Simulation summary

Cl6 Cs2 H1 Tl1 in I4mm, No. 107 was studied in r²SCAN+rVV10, where its V/N equals 28.9 Å3/atom.
Ca2 Cl6 Hg1 in C2/m, No. 12 was studied in r²SCAN+rVV10, where its V/N equals 26.8 Å3/atom.
Within r²SCAN+U, Co2 O6 Pb1 Sb1 in R3, No. 146 is found to have a V/N of 13.7 Å3/atom.
Al1 B2 Ce1 O6 in R-3, No. 148 was studied in r²SCAN+U, where its V/N equals 10.4 Å3/atom.
Au3 Ba6 Ge1 in P2$_1$/m, No. 11 was studied in r²SCAN, where its V/N equals 41.1 Å3/atom.
Within r²SCAN+U, CuMgP2O7 in P-1 is found to have a V/N of 11.2 Å3/atom.
Within r²SCAN, C1 Ce1 Si2 W2 in P4/mmm, No. 123 is found to have a V/N of 15.9 Å3/atom.
Ga1 N2 P1 Ti4 in P-6m2, No. 187 was studied in r²SCAN, where its V/N equals 12.6 Å3/atom.
Pm1 Rb1 Te2 in R-3m, No. 166 was studied in r²SCAN+rVV10, where its V/N equals 38.4 Å3/atom.
Within r²SCAN, β-Pu$_2$O$_3$ is found to have a V/N of 14.9 Å3/atom. When Pu2O3 (P-3m1) is measured, the volume is 15.21 Å³/atom (diffraction).
La2 Mg16 Ru1 in R3m, No. 160 was studied in r²SCAN, where its V/N equals 24.1 Å3/atom.
Ga1 Mg1 Sn2 in P4/mmm, No. 123 was studied in r²SCAN, where its V/N equals 23.3 Å3/atom.